First-principles data

[mBEEF] Cs2SrSnGeTe4 (Cm): calculated bandgap = 0.94 eV
[GW (G₀W₀@PBE)] rutile germania (P42/mnm), -0.5% uniaxial strain along [100]: calculated bandgap = 3.65 eV; vs measured: unstrained GeO2 (rutile, P42/mnm): band gap 4.6 eV
[B3LYP] rhombohedral CdAlPS (R3m): calculated bandgap = 3.01 eV
[hybrid DFT (HSE06)] tetragonal HfFeIr2 (P4/mmm) (remark: doubtful: the cell isn't fully relaxed): calculated bandgap = 0.00 eV
[DFT (r2SCAN)] monoclinic TaPt2Se4STe (Cm): calculated bandgap = 0.00 eV
[DFT (r2SCAN)] tetragonal Sc5Sb4Se (I4/m), +1.5% uniaxial strain along [100], other dimensions held: calculated bandgap = 0.00 eV
[GLLB-SC] hexagonal ordered Si0.5Ge0.5 (P-6m2), -1.5% biaxial strain in the (10-10) plane: calculated bandgap = 0.52 eV; vs measured: Si0.5Ge0.5 (alloy, amorphous): optical gap 1.45 eV (film, hydrogenated a-Si,Ge:H, about 50 at.% Ge, glow discharge, Tauc plot)
[revM11] monoclinic SrN6 (P21/m): calculated bandgap = 10.35 eV
[hybrid DFT (HSE06)] cubic perovskite TlNiF3 (Pm-3m): calculated bandgap = 4.41 eV
[DD-PBE0] hexagonal BaHSI (P63mc): calculated bandgap = 5.88 eV
[rVV10] C5BCl2MnO5 (Fdd2), at 2 GPa: calculated bandgap = 3.43 eV
[DFT (r2SCAN)] tetragonal silver indium telluride (I-42d), at 4 GPa: calculated bandgap = 0.73 eV; vs measured: AgInTe2 (I-42d) at ambient pressure: band gap 0.96 eV
[GW (G₀W₀@r2SCAN)] monoclinic SbSe2 (C2/m), +2% biaxial strain in the (001) plane, other dimensions held: calculated bandgap = 1.25 eV
[hybrid DFT (HSE06)] monoclinic hafnium sesquioxide (C2/m), +1.5% uniaxial strain along [010]: calculated bandgap = 0.00 eV
[MS2] trigonal GaB2NSb2 (P3m1): calculated bandgap = 0.00 eV
[DFT (LDA)] tetragonal Ba2Au3In4Ga (P-4m2): calculated bandgap = 0.00 eV
[DFT-PBEsol] cubic MgCdGe (F-43m), +0.75% uniaxial strain along [111]: calculated bandgap = 0.00 eV
[vdW-DF3-opt1] CdIn4P4S (R3m), +1% biaxial strain in the (0001) plane: calculated bandgap = 0.31 eV
[DFT-PBEsol] monoclinic CaTe2O5 (C2/c): calculated bandgap = 2.80 eV
[r2SCAN+D3(BJ)] 2H-TaTe2 (P63/mmc): calculated bandgap = 0.00 eV; vs measured: TaTe2 (C2/m): band gap 0 eV (metallic, no gap)
[DFT (LDA)] trigonal ordered Ga2.5Al0.5NAs2 (P3m1): calculated bandgap = 0.00 eV
[hybrid DFT (HSE06)] TiFeNiAl (F-43m) (remark: doubtful): calculated bandgap = 0.00 eV
[hybrid DFT (HSE06)] monoclinic YbIn2O4 (C2/m), on the lattice of YbFe2O4 (remark: 4f levels left out): calculated bandgap = 2.36 eV
[hybrid DFT (HSE06)] BiFeO3 (R3c) (remark: not the ground state; doubtful): calculated bandgap = 1.88 eV
[hybrid DFT (HSE06)] monoclinic Mg4Zr4CuPd7 (Cm): calculated bandgap = 0.00 eV
[hybrid DFT (HSE06)] Ti3VCrN5 (R3m), +2% biaxial strain in the (0001) plane, other dimensions held: calculated bandgap = 0.00 eV
[GW (G₀W₀@PBE)] trigonal MgCd2Zn3S6 (P3m1), -1% biaxial strain in the (11-20) plane: calculated bandgap = 2.51 eV
[hybrid DFT (HSE06)] hexagonal CaPtS3 (P63/mmc): calculated bandgap = 1.09 eV
[hybrid DFT (HSE06)] monoclinic ordered PbS0.2Se0.8 (C2/m), -1% biaxial strain in the (001) plane: calculated bandgap = 0.63 eV
[hybrid DFT (HSE06)] CdGa4Sb4Se (R3m), -1.6% biaxial strain in the (0001) plane: calculated bandgap = 0.82 eV
[optB86b-vdW] trigonal ordered Ba1.5Sr0.5GeO3 (P-3m1), +1% biaxial strain in the (10-10) plane: calculated bandgap = 2.26 eV
[PBEsol+DMFT] tetragonal FeIr6Cu (P4/mmm): calculated bandgap = 0.00 eV